Calculated properties

Compound  Space group  Case  experiment  Method  Remark  Workfunction [eV]
Ni  Fm-3m  (001) surface, 15.6 Å film  work function = 5.22 eV ((001) face)  GGA-PBEsol  -  5.04
TiVSi4(010) surface  Amm2  5.2 Å thin film  -  r²SCAN  -  4.56
Zr2Si  I4/mcm  (100) surface, 6.6 Å film  -  LDA  -  3.05
TaVN2(11-20) surface  P-6m2  8.6 Å thin film  -  GGA-PBEsol  -  3.99
C14 HfAl2(10-10) surface  -  4.5 Å thin film  -  GGA-PBEsol  -  3.93
AuIn4(001) surface  Ccce  6.4 Å thin film  -  GGA-PBEsol  -  4.03
RuCo5(100) surface  C2/m  6.1 Å thin film  -  r²SCAN  -  5.10
SnIn(010) surface  C2/m  6.7 Å thin film  -  GGA-PBEsol  -  4.05
PtSeTe(10-10) surface  P-3m1  17.0 Å thin film  -  GGA-PBEsol  -  5.18
TiCu  Pnma  (100) surface, 7.8 Å film  -  r²SCAN  -  3.56
Y3Au2  -  slab model of the (100) surface, ~8 Å thick, outermost Au replaced by Ag  -  GGA-PBE  -  3.46
cupric oxide  -  slab model of the (101) surface, ~8 Å thick, outermost O replaced by S  -  GGA-PBEsol  -  5.34
hexagonal iron telluride(11-20) surface  -  4.0 Å thin film  FeTe (P4/nmm): work function = 4.43 eV (film, 10 layers, (001) face, UPS)  GGA-PBEsol  -  4.37
B19 TiAu martensite(110) surface  -  3.6 Å thin film  -  GGA-PBEsol  -  4.01
TiSSe  -  Te substituting for S in a sheet, 1 in 12  -  GGA-PBEsol  -  5.43
Si3C  -  slab model of the (11-20) surface, with a thickness of about 8 Å  -  r²SCAN  -  4.77
W2MoSi6  -  (100) film, about 12 Å thick ({112} on the underlying tetragonal axes), with Ge for the outermost Si  -  GGA-PBEsol  -  4.66
α-tungsten diphosphide(110) surface  -  5.8 Å thin film  -  GGA-PBEsol  -  4.94
NiCo2Ge2(11-20) surface  P3m1  5.7 Å thin film  -  PW91  -  4.59
PdAg3(100) surface  Pnnm  5.0 Å thin film  -  GGA-PBE  -  4.52
Ru2SnSeS2(010) surface  Pc  6.0 Å thin film  -  GGA-PBEsol  -  4.55
B20 cobalt monosilicide(001) surface  -  8.8 Å thin film  CoSi (P213): work function = 4.87 eV (polycrystal)  GGA-PBE  -  4.51
PbSi3C3Sn  -  P substituting for C (site 1 of 3) in a sheet, 8.33% P  -  GGA-PBE  doubtful: the k-mesh, or the interpolation on it, may be too coarse  4.26
TiNbSi4  P21/m  (010) surface, 3.6 Å film  -  r²SCAN+rVV10  -  4.44
titanium monoxide(10-10) surface  P-62m  15.6 Å thin film  TiO (phase not stated): work function = 4.7 eV (photoemission spectroscopy)  r²SCAN  -  3.90
InBNSb(11-20) surface  P3m1  5.4 Å thin film  -  GGA-PBEsol  -  4.59
tantalum disilicide  -  slab model of the (001) surface, ~8 Å thick, outermost Si replaced by Al  -  GGA-PBEsol  -  3.22
B2 ruthenium aluminide(110) surface  Pm-3m  10.5 Å thin film  -  revPBE  -  4.62
AuZnGa  -  slab model of the (10-10) surface, around 12 Å in thickness, indices relative to the ordered structure's axes, outermost Au exchanged for Hg  -  vdW-DF2  -  4.14
cadmium  -  slab model of the (001) surface, with a thickness of about 11 Å  -  SCAN  -  4.33
SnBi2Te4  -  I substituting for Te (6-fold site) in a sheet, 25% I  -  r²SCAN  doubtful  3.94
delta′-LiAl3  Pm-3m  (111) surface, 9.3 Å film  -  GGA-PBE  -  3.95